Computed values

We ran DFT (r2SCAN) on Zr4Rh4Si7 (I4/mmm) and found that its volume is 15.4 Å³ per atom.
We ran HSE06 under pressure (with r2SCAN+rVV10's cells and pressures) on Cs4CaCdSe4 (I222) and found that its least direct HSE06 gap's slope with the logarithm of the volume is -3.49 eV.
When CrF2 (chromium(II) fluoride) (P21/c) is calculated with r2SCAN+U, the calculated least direct gap is 2.02 eV.
We ran DFT (PBE) on Hf3Ru2Ge3 (Cmcm) and found that its volume is 17.4 Å³ per atom.
We ran DFT (r2SCAN) on LiBa2AgAs2 (P-6m2) and found that its electronic permittivity by r2SCAN is 9.91.
When CaZr(BO3)2 (R-3) is calculated with r2SCAN+U, the net magnetic moment is 0.00 μB per atom.
We ran DFT (PBE) on Nb3PdH3 (P4/mmm) and found that its density is 8.54 g/cm³, its energy above competing phases is 34 meV/atom, its cohesive energy is 4.72 eV/atom and its states at Fermi level is 0.44 per eV per atom.
When SrIr2 (Fd-3m) is calculated with DFT (r2SCAN), the bulk modulus is 160 GPa. Experimentally, SrIr2 (Fd-3m) has a bulk modulus of 148.7 GPa (cubic Laves phase C15 (MgCu2 type)).
We ran DFT (r2SCAN) on U2O3(AsO4)(PO4) (I-4m2) and found that its net magnetic moment is 0.00 μB per atom.
When CaReB4 (Cmmm) is calculated with DFT (PBE), the density is 7.19 g/cm³, the energy above competing phases is -1 meV/atom, the cohesive energy is 6.17 eV/atom and the states at Fermi level is 0.15 per eV per atom.
We ran hybrid DFT (HSE06) on TlNbO3 (C2/m) and found that its calculated least direct gap is 3.79 eV.
We ran DFT (PBE) on CrIr3 (Pm-3m) and found that its shear modulus is 217 GPa and its Young's modulus is 528 GPa.
We ran r2SCAN+rVV10 on Sr2AuSb (Fm-3m) and found that its density is 6.82 g/cm³, its energy above competing phases is 16 meV/atom and its cohesive energy is 3.68 eV/atom.
We ran r2SCAN+rVV10 on Ra4CuO5 (Immm) and found that its volume is 20.1 Å³ per atom.
When AuCu3-type TmPt3 is calculated with DFT (PBE), the volume is 17.1 Å³ per atom. Experiment gives it a volume of 16.48 Å³/atom (diffraction).
We ran r2SCAN+rVV10 on LiCaAs (P63/mmc) and found that its net magnetic moment is 0.00 μB per atom.
When Cs6TeI2 (Fm-3m) is calculated with DFT (PBE), the volume is 79.0 Å³ per atom.
We ran hybrid DFT (HSE06) on Li2PtO2 (Immm) and found that its calculated band gap is 3.55 eV.
When FeSn2F7 (Cmcm) is calculated with r2SCAN+U+rVV10, the net magnetic moment is 0.00 μB per atom.
When CsTaSe3 (P63/mmc) is calculated with hybrid DFT (HSE06), the density is 5.77 g/cm³ and the energy above competing phases is 30 meV/atom.
When GdTi6Sn4 (R-3m) is calculated with DFT (r2SCAN), the volume is 20.3 Å³ per atom.
When Fe3Rh (Fm-3m) is calculated with DFT (r2SCAN), the volume is 12.6 Å³ per atom.
We ran r2SCAN+U on Ba2CrF6 (Pmmm) and found that its formation energy is -3.54 eV per atom.
We ran hybrid DFT (HSE06) on K2LiAl3F12 (R-3m) and found that its calculated least direct gap is 9.18 eV.